Simulation summary

WZ gallium(III) arsenide, +2% (10-10) biaxial strain by MACE-MPA-0 (machine-learned potential) -> volume 24.3 Å^3/atom [observed: unstrained GaAs (F-43m): volume 22.59 Å³/atom (diffraction)]
Re3MoS5Se3 in Pm by PBE+D3(BJ) -> near-Fermi-level density of states (DOS, window half-width ≈ 0.4 eV) 0.368 states/eV per atom
Al$_{4}$Mo$_{3}$Ti$_{3}$ in Amm2, no. 38 by PBE -> volume 16.0 Å^3/atom
BaGeCO in P3m1, no. 156, fixed PbGeCO cell by HSE06 -> theoretical E$_{g}$ 0.73 eV
BaTi2O5 in C2, -1.2% biaxial strain in the (100) plane by r2SCAN -> electron effective mass 1.01 mₑ
MgPbSeTe in P3m1, no. 156 by PBE (remark: doubtful) -> cell length c 7.791 Å
NiMnCl$_{4}$ in Cmmm, no. 65, [001], [010] shear strain component = +0.75% by PW91 -> net magnetic moment μ 0.50 μ_B/atom
ScGe$_{2}$SbSe$_{5}$ in P3m1, no. 156 by r²SCAN+rVV10 -> directional harmonic mean hole mass ⟨1/m$_{h}$*⟩⁻¹ 0.812 mₑ